HISS+SOC predicts that HfO$_8$PbSr$_4$ (space group P2/m, no. 10) (sheared by +4.5% between the [001] and [010] axes) has a calculated VBM–CBM gap of 4.30 eV. PBEsol gives Al$_3$N$_2$P (space group P31m, no. 157) a calculated VBM–CBM gap of 1.24 eV. HSE12s gives Fe$_3$Mn$_2$ (space group Fmmm, no. 69) (pressure: 6 GPa) a calculated VBM–CBM gap of 0.00 eV. r2SCAN gives Rh$_5$Ti (space group Cmmm, no. 65) (pressure: 15 GPa) a calculated VBM–CBM gap of 0.00 eV. MVS gives HfZrSe3Te (space group P3m1) (-2.25% uniaxial strain along [1-100], other dimensions held) a calculated VBM–CBM gap of 0.00 eV. r2SCAN+SOC predicts that CuInSc$_2$ (space group P4/mmm, no. 123) has a calculated VBM–CBM gap of 0.00 eV. r2SCANh gives CsRb$_2$TaTe$_4$ (space group I$\bar{4}$2m, no. 121) a calculated VBM–CBM gap of 2.14 eV. r2SCAN+SOC predicts that AgHfZnZr (space group P4mm, no. 99) has a calculated VBM–CBM gap of 0.00 eV. GW (G0W0 from r2SCAN) gives Ga$_2$Se$_3$ (space group Cm, no. 8) a calculated VBM–CBM gap of 2.09 eV. Measurements on Ga2Se3 (phase not stated) find a band gap of 2.0 eV. HSE06 predicts that ordered W$_{0.5}$Mo$_{0.5}$O$_3$ (space group R3m, no. 160) (pressure: 2 GPa) has a calculated VBM–CBM gap of 3.39 eV. r2SCAN+D3(BJ)-ATM gives Pd$_2$Ta (space group I4/mmm, no. 139) a calculated VBM–CBM gap of 0.00 eV. OFR2 gives Sr2Mg2Au2Si3Ge (space group C2) a calculated VBM–CBM gap of 0.00 eV. r2SCAN predicts that Br$_6$HgLaRb (space group P312, no. 149) (pressure: 1 GPa) has a calculated VBM–CBM gap of 2.58 eV. MS2 gives LiNaO$_4$SiSr (space group I$\bar{4}$, no. 82) a calculated VBM–CBM gap of 5.04 eV. evGW0@r2SCAN predicts that BGaP$_2$ (space group P$\bar{4}$m2, no. 115) (pressure: 8 GPa) has a calculated VBM–CBM gap of 1.23 eV. sX-LDA gives fcc Sr a calculated VBM–CBM gap of 0.00 eV. As measured, Sr (Fm-3m) has a band gap of 0 eV (a metal, no gap). HSE06+D3 predicts that SBr (space group Aea2) has a calculated VBM–CBM gap of 3.46 eV. HSE12 predicts that Pb3CdSSe3 (space group Imm2) (+1% biaxial strain in the (001) plane) has a calculated VBM–CBM gap of 1.59 eV. PBEsol+DMFT predicts that Co$_4$Ni (space group Immm, no. 71) ((100) biaxial strain, ε = +2.4%) has a calculated VBM–CBM gap of 0.00 eV. LDA predicts that NbW$_3$ (space group P4$_2$/mmc, no. 131) has a calculated VBM–CBM gap of 0.00 eV. optB88-vdW gives CoMn$_4$PdV$_6$ (space group I4/mmm, no. 139) a calculated VBM–CBM gap of 0.00 eV. HSE06 predicts that ordered CsCl$_{0.2}$I$_{0.8}$ (space group Immm, no. 71) has a calculated VBM–CBM gap of 4.87 eV. HSE06 predicts that BaCaAg2As2 (space group P-3m1) (-2% biaxial strain in the (11-20) plane) has a calculated VBM–CBM gap of 0.47 eV. PBEsol gives BaBi$_2$O$_6$ (space group P$\bar{3}$1m, no. 162) (constrained to the SrBi$_2$O$_6$ lattice) a calculated VBM–CBM gap of 1.47 eV. Measurements on unstrained BaBi2O6 (P-31m) find an optical gap of 2.6 eV (diffuse reflectance).